Computed values

PaAgO3 (space group R-3c, #167); DFT-r2SCAN; bulk modulus B0: 149 GPa
LiTbMo2O8 (space group C2); DFT-r2SCAN; bulk modulus B0: 74 GPa
Ti2O3 (space group Pbcn); DFT-r2SCAN; bulk modulus B0: 215 GPa [measured: Ti2O3 (α-Al2O3 type, R-3c): bulk modulus = 207.63 GPa (296 K, adiabatic, Hill average of single-crystal constants, ultrasonic pulse)]
HgPb2O3 (space group C2/c, #15); r²SCAN+rVV10; bulk modulus B0: 30 GPa
AgHoSiO4 (space group Pnma, #62); DFT-r2SCAN; bulk modulus B0: 133 GPa
Mo3TiB4 (space group Amm2, #38); DFT-r2SCAN; bulk modulus B0: 300 GPa
SrI2 (space group Pnma, #62); r²SCAN+rVV10; bulk modulus B0: 12 GPa
CdZnC2O6 (space group P-1, #2); DFT-r2SCAN; bulk modulus B0: 118 GPa
Cs2Rb2N9Cl (space group Pn-3, #201); DFT-r2SCAN; bulk modulus B0: 19 GPa
Fe3Ni2B4 (space group Immm); DFT-r2SCAN; bulk modulus B0: 210 GPa
CsNa2PS4 (space group Pmn21); r²SCAN+rVV10; bulk modulus B0: 21 GPa
Li8B18O (space group C2/m, #12); DFT-r2SCAN; bulk modulus B0: 128 GPa
Li2CeN2 (space group P-3m1); DFT-r2SCAN; bulk modulus B0: 118 GPa
alpha-PbO2-type MgH2; DFT-r2SCAN; bulk modulus B0: 51 GPa [measured: bulk modulus = 44 GPa (295 K)]
antiperovskite SnSr3O (space group Pm-3m, #221); DFT-r2SCAN; bulk modulus B0: 49 GPa
V3CAs (space group Cmcm); DFT-r2SCAN; bulk modulus B0: 201 GPa
Tl2TeO3 (space group Pna21, #33); r²SCAN+rVV10; bulk modulus B0: 23 GPa
InLa2Ge2 (space group P4/mbm, #127); DFT-r2SCAN; bulk modulus B0: 61 GPa
InRu2Lu (space group Fm-3m, #225); DFT-r2SCAN; bulk modulus B0: 154 GPa
He2MgNiF6 (space group R-3, #148); r²SCAN+U; bulk modulus B0: 66 GPa
NaPd2In (space group I4/mmm); DFT-r2SCAN; bulk modulus B0: 96 GPa
NiK2F5 (space group P21/c, #14); r²SCAN+U; bulk modulus B0: 42 GPa
CuCaSb (space group P63/mmc, #194); DFT-r2SCAN; bulk modulus B0: 58 GPa
BaMoOsP2 (space group I-4m2); DFT-r2SCAN; bulk modulus B0: 93 GPa